crystal; space group; case; method; remark; result; lab value
Cu; Fm-3m; pressurized to 6 GPa; PBEsol; -; calculated bandgap energy 0.00 eV; Cu (Fm-3m) at ambient pressure: band gap = 0 eV (a metal, no gap)
Fe3Pt; Pm-3m; -; PW91; doubtful; "DOS within ~0.2 eV of E_F 1.669 states/eV per atom; mean magnitude of the group velocity on the Fermi surface 3.349 10⁵ m/s"; -
TaIr2NiSi4; Pm; -; r²SCAN; -; calculated bandgap energy 0.00 eV; -
Ge₃Si₅; Pm; -; PBE; -; calculated bandgap energy 0.25 eV; -